Crystal	Space group	observed	Functional	Result
pyrite-type PtSb₂	-	formation enthalpy = -159.6 kJ/mol (powder, high-temperature direct synthesis calorimetry)	r2SCAN+rVV10	formation enthalpy -0.53 eV/atom
zinc-blende CdTe	F-43m	band gap = 1.44 eV (cubic, direct)	PBE+D3	calculated E_g (direct) 0.72 eV